Simulation summary

- stannite CZTSe, zirconium-for-copper substitution, on 1 of 10 sublattice sites: HSE06 hybrid DFT (remark: doubtful) total spin moment per cell 0.250 Bohr magnetons, maximum site-projected spin moment 0.038 Bohr magnetons
- hexagonal intermetallic Sc2Fe3Al (space group No. 194): r2SCAN meta-GGA (remark: doubtful) bulk modulus K 101 GPa
- rhombohedral intermetallic Co2NiCu2 (space group No. 166), (10-11) surface, 6.4 Å thick layer: r2SCAN meta-GGA magnetic moment 0.91 Bohr magnetons per atom
- rhombohedral hafnium zirconium molybdenum carbide HfZr2MoC4 (space group No. 160), neutral zirconium on the hafnium site, 32-atom simulation cell, with respect to the elemental phases: PET-MAD-S 1.6 (machine-learned potential) (remark: doubtful: the cells may differ in a second way, such as a distortion that only some of them made, so their differences needn't come from the stated change) formation energy E_f 0.05 eV
- rhombohedral intermetallic Ta6Zn7 (space group No. 166): r2SCAN+SOC mean density of states in a window of roughly ±0.4 eV centred on E_F 0.502 states/eV per atom
- monoclinic aluminum zirconium carbide Al4Zr2C5 (space group No. 12), lithium-for-aluminum substitution (site 2 of 2), on 1 of 12 sublattice sites: r2SCAN meta-GGA unit-cell parameter a 5.808 Å, unit-cell parameter b 3.353 Å, cell parameter along the c axis 13.82 Å, mean distance between the dopant and its 4 nearest neighbours 2.205 Å, change in cell volume per atom 0.724 %
- triclinic lithium cadmium borate (space group No. 2), (110) surface, 4.4 Å thick layer: r2SCAN meta-GGA E_surf 0.86 J/m^2
- orthorhombic intermetallic VCuAu (space group No. 40): OFR2 mean density of states in a window of roughly ±0.4 eV centred on E_F 0.834 states/eV per atom
- rock-salt indium arsenide, manganese-for-indium substitution, on 1 of 16 sublattice sites: rMS-RPBEl (remark: doubtful: it includes the strain energy of another functional's geometry) ΔE_sub -0.25 eV
- Y6RuGa2 (space group P31m), neutral Ru-on-Ga antisite, 27-atom cell: r2SCAN meta-GGA mean radial shift ⟨Δr⟩ of the defect's first neighbours (negative if inward) -0.088 Å, maximum change in position of a host atom 0.250 Å
- orthorhombic intermetallic RuIrCo4 (space group No. 38), (010) surface, 3.9 Å thick layer: DFT-LDA mean density of states in a window of roughly ±0.2 eV centred on E_F 1.482 states/eV per atom, spin polarisation of the electronic states near the Fermi level -31.00 %, maximum site-projected spin moment 1.756 Bohr magnetons
- tetragonal intermetallic TiTaWAl (space group No. 99), (110) surface, 9.2 Å thick layer: optB88-vdW (remark: doubtful: it includes the strain energy of another functional's geometry) E_surf 2.34 J/m^2
- monoclinic ordered Sc0.5In0.375Al0.125N (space group No. 6), neutral nitrogen vacancy defect (next to 2 Al, 3 In and 1 Sc), 32 atoms/cell: r2SCAN meta-GGA mean radial shift ⟨Δr⟩ of the defect's first neighbours (negative if inward) 0.046 Å, maximum change in position of a host atom 0.177 Å
- B2 iron monosilicide, (110) surface, 5.8 Å thick layer: HISS computed E_g 0.00 eV; vs observed: bulk FeSi (B20 cubic chiral, P213): band gap 0.06 eV (single crystal, electrical resistivity)
- MgAgAs-type PtLuSb, (110) surface, 6.8 Å thick layer: DFT (PBEsol) E_surf 1.37 J/m^2
- Pd3Se2 (space group R32), (0001) surface, 13.0 Å film: optB88-vdW computed E_g 0.00 eV
- monoclinic ordered In0.125Ga0.875P0.75Sb0.25 (space group No. 6), tin-for-antimony substitution (next to 3 Ga and 1 In), on 1 of 4 sublattice sites: r2SCAN meta-GGA unit-cell parameter a 8.012 Å, unit-cell parameter b 3.969 Å, cell parameter along the c axis 12.14 Å, mean distance between the dopant and its 4 nearest neighbours 2.616 Å, change in cell volume per atom -0.136 %
- Al3BAs2P2 (space group Cm): DFT (PBEsol) enthalpy of formation -0.30 eV atom⁻¹
- tetragonal Ag2Ba2SeTeF2 (space group No. 99), neutral silver on the selenium site, 32 atoms/cell: EV93 maximum site-projected spin moment 0.052 Bohr magnetons
- CuO2Br, (11-20)-oriented film, ca. 9 Å thick, in the ordered crystal's own setting, outermost Cu sites occupied by Ag: rVV10 work function φ 5.58 eV
- Li3SbO4 (space group P2/c), (010) surface, 12.2 Å film: DFT-LDA valence band maximum below the vacuum level 6.20 eV
- L12 GaFe3 (space group No. 221), silver-for-gallium substitution, on 1 of 8 sublattice sites: r2SCAN+rVV10 mean density of states in a window of roughly ±0.4 eV centred on E_F 0.532 states/eV per atom, spin polarisation of the electronic states near the Fermi level -51.85 %, total spin moment per cell 59.49 Bohr magnetons, maximum site-projected spin moment 2.669 Bohr magnetons
- orthorhombic intermetallic V15Co (space group No. 65), manganese-for-vanadium substitution (site 2 of 7), 6.67% Mn-doped: r2SCAN meta-GGA mean density of states in a window of roughly ±0.4 eV centred on E_F 1.260 states/eV per atom
- InSn3Se4 (space group P4/mmm), (110) surface, 11.8 Å film: HSE03 computed E_g 0.00 eV